DFT results

compound	symmetry	case	experimental value	functional	remark	result
HfZr2N3	P-3m1	-	-	TPSS	doubtful: it includes the strain energy of another functional's geometry	E_f -1.86 eV atom⁻¹
cubic Sr2InVO6	Fm-3m, no. 225	-	-	r2SCAN	-	atomic volume 12.7 A^3/atom
cubic MnCoAlSi	F-43m, no. 216	+0.75% uniaxial strain along [111]	-	vdW-DF-C09	-	atomic volume 11.1 A^3/atom
PdNb2S6	-	sheet, +2% biaxial strain in its plane	-	MACE-MPA-0 (machine-learned potential)	-	strain energy 10.71 meV per atom; mean in-plane 2D stress (positive = tensile) 2.484 N/m
monoclinic Pb5Sn5S6Te4	Cm, no. 8	-1.2% biaxial strain in the (100) plane	-	PBE	-	strain energy 2.395 meV per atom; average of the two in-plane principal stresses (tension taken as positive) -1.062 GPa
GaN	-	-1.5% uniaxial strain along [0001]	unstrained GaN (hexagonal, P63mc): band gap 3.44 eV (298 K)	GW (G₀W₀@PBE)	-	calculated E_g^dir 3.164 eV
Hf5C2N3	C2/m	-	-	MACE-MPA-0 (machine-learned potential)	without LO-TO splitting	highest optical phonon frequency at Γ 557 cm^-1
barium monoferrite (BaFe2S4)	-	-	-	PBE	-	magnetic moment per atom 0.00 μB/atom
Rb4RuS4	P-43m	-	-	PET-OMat-S (machine-learned potential)	-	atomic volume 34.3 A^3/atom
tetragonal Pt2NiCu9	P4/mmm, no. 123	-3% biaxial strain in the (110) plane, other dimensions held	-	EAM (force field)	-	strain energy 27.30 meV per atom; average of the two in-plane principal stresses (tension taken as positive) -13.76 GPa
rhombohedral SrAg4AsBi	R3m, no. 160	-	-	SevenNet-0 (machine-learned potential)	-	single-crystal elastic constant C11 72.20 GPa; single-crystal elastic constant C12 47.71 GPa; single-crystal elastic constant C13 29.07 GPa; single-crystal elastic constant C33 48.65 GPa; single-crystal elastic constant C44 2.89 GPa
orthorhombic ordered Ga0.75Al0.25As	Amm2, no. 38	-	Ga0.75Al0.25As (alloy, F-43m): band gap 1.81 eV (film, 300 K, direct, reflectivity)	GW (G₀W₀@PBE)	-	calculated band gap 1.12 eV
tetragonal LiZn4PBi2	P4/mmm, no. 123	at 1.5 GPa	-	PBE	-	atomic volume 26.9 A^3/atom
defect chalcopyrite HgGa2Te4	-	-	-	PBEsol	-	E_f -0.25 eV atom⁻¹
rhombohedral Ag2NbOsO6	R-3, no. 148	-	-	PBEsol	-	average DOS within approximately ±0.2 eV of the Fermi level 0.411 states/eV per atom
tetragonal LiZnPTe4	I-4, no. 82	-	-	HSE06	-	calculated E_g^dir 1.804 eV
BaMn4O8	I4/m	-	-	PBE+U	-	E_f -2.13 eV atom⁻¹
tetragonal SnS2	I-42d, no. 122	+2.4% biaxial strain in the (001) plane, other dimensions held	unstrained SnS2 (P-3m1): band gap 2.28 eV (single crystal, XPS and inverse photoemission)	HSE06@PBE	-	calculated band gap 2.88 eV
MnFePt6	P4/mmm	-	-	PBE	-	average DOS within approximately ±0.2 eV of the Fermi level 0.738 states/eV per atom; spin polarization near E_F 5.57 %; largest single-site spin moment (m_max) 4.069 μ_B
cubic WO3	-	-	formation enthalpy -843 kJ/mol (ReO3 type)	r²SCAN+rVV10	doubtful: it includes the strain energy of another functional's geometry	E_f -2.29 eV atom⁻¹
orthorhombic ordered W0.5Mo0.5	Cmmm, no. 65	+4.5% shear strain between [100] and [001]	-	PBEsol	-	average DOS within approximately ±0.2 eV of the Fermi level 0.543 states/eV per atom; strain energy 12.81 meV per atom; shearing stress 5.864 GPa
trigonal Co5PtNi4	P3m1, no. 156	-	-	PBE	-	magnetic moment per atom 1.15 μB/atom
monoclinic Ta2I	C2/m, no. 12	-	-	PET-MAD-S 1.6 (machine-learned potential)	-	K_0 112 GPa
La2RuCuSb4	P-4m2	-	-	PET-OMat-S (machine-learned potential)	-	K_0 64 GPa
WC-type WN	-	-2.25% biaxial strain in the (0001) plane	-	LDA	-	average DOS within approximately ±0.2 eV of the Fermi level 0.478 states/eV per atom; average electron speed at the Fermi level 7.598 10⁵ m/s; strain energy 21.65 meV per atom; average of the two in-plane principal stresses (tension taken as positive) -17.10 GPa
hexagonal ordered Si0.5Ge0.5	P-6m2, no. 187	+1.6% uniaxial strain along [11-20]	-	GFN1-xTB (tight binding)	-	strain energy 1.944 meV per atom; stress along the uniaxial loading direction (positive for tension) 1.546 GPa
cubic Cs3Sb	Fm-3m, no. 225	at 2 GPa	-	LDA	-	atomic volume 38.3 A^3/atom
orthorhombic Mo2IrCu	Pmm2, no. 25	at 6 GPa	-	LDA	-	atomic volume 13.5 A^3/atom
cubic Ca2SbPO6	Fm-3m, no. 225	-	-	PBE	-	E_f -2.00 eV atom⁻¹
MnFeCo2	P4mm	+1% uniaxial strain along [100]	-	LDA	doubtful	magnetic moment per atom 0.66 μB/atom
trigonal ordered Ga0.5Al0.5N	P3m1, no. 156	+2.4% uniaxial strain along [1-100]	-	PBE	-	a-axis length 3.224 Å; c 15.35 Å; mass density 4.565 g/cm3; mean nearest-neighbor separation 1.928 Å; shortest bond length from N to its first coordination sphere 1.909 Å; longest N bond length in the first coordination shell 1.989 Å
rhombohedral Hf2ZrN2	R-3m, no. 166	+2.4% biaxial strain in the (10-10) plane	-	PET-OMAD-S (machine-learned potential)	-	atomic volume 14.2 A^3/atom